Simulation summary

| Compound | Symmetry | Case | Method | Remark | Result | measured |
|---|---|---|---|---|---|---|
| IrRh2Pt12 | I4/m, #87 | under an applied pressure of 20 GPa | GGA-PBEsol | doubtful | index of refraction at 589 nm 2.085 | - |
| β-InSe | - | +2% uniaxial deformation along [0001] | r²SCAN+D3(BJ) | - | theoretical lowest direct band-gap energy E_dir 1.019 eV | InSe (P63/mmc): band gap 1.34 eV (as the energy of the lowest free exciton, at 17 K, by optical absorption, on a single crystal) |
| W4Mo3 | I4/mmm, #139 | -1% uniaxial deformation along [110] | r²SCAN | - | average Poisson strain 0.305 % | - |
| Fe2Pd6Au | Fmmm, #69 | FM ordering | LDA | - | DOS within ~0.4 eV of EF 0.869 states/eV per atom; spin polarisation near the Fermi level -43.41 %; largest on-site spin moment 2.985 μ_B | - |